Formula  Symmetry  Theory  High-frequency dielectric constant ε∞ (r2SCAN)  experimental value
orthorhombic TaNbO5  Pnma  r2SCAN  4.04  -
SrZn2P2  P-3m1  r2SCAN  9.52  -
monoclinic K2HfF6  C2/c  r2SCAN  2.22  -
calcite-type GaBO3  -  r2SCAN  3.46  -
orthorhombic AgCd2InS4  Pmn2_1  r2SCAN  5.85  -
tetragonal K4SeCl2  I4_1/amd  r2SCAN  2.64  -
Cd2Ti3O8  C2/m  r2SCAN  5.06  -
stannite Cu2BeSnS4  -  r2SCAN  8.95  -
chalcopyrite AgAlSe2  I-42d  r2SCAN  6.11  -
tetragonal CsYSe4  P4/nbm  r2SCAN  6.27  -
monoclinic Cu2ZrSeS2  C2/m  r2SCAN  9.43  -
hexagonal InGa2N3  P6_3mc  r2SCAN  6.38  InGa2N3 (alloy, P63mc): electronic permittivity 5.48 (film, NIR-UV spectroscopic ellipsometry)
half-Heusler YPdSb  F-43m  r2SCAN  15.69  -
InSbSe3  Pnma  r2SCAN  10.64  -
AlS  R3m  r2SCAN  5.32  -
DyBiSe3  Pnma  r2SCAN  10.83  -
Bi4O7  P-1  r2SCAN  5.95  -
tetragonal AgHg2GaS4  I-42m  r2SCAN  7.98  -
monoclinic Pb2As2O5  P2_1/c  r2SCAN  4.53  -
grossular (Ca3Al2Si3O12)  -  r2SCAN  3.05  -
rhombohedral Ag3BiTe3  R-3  r2SCAN  20.07  -
keutschite (AgCu2AsS4)  -  r2SCAN  12.05  -
orthorhombic Ca3As4  Fdd2  r2SCAN  11.70  -
orthorhombic Sr2Nb2O7  Cmc2_1  r2SCAN  4.36  -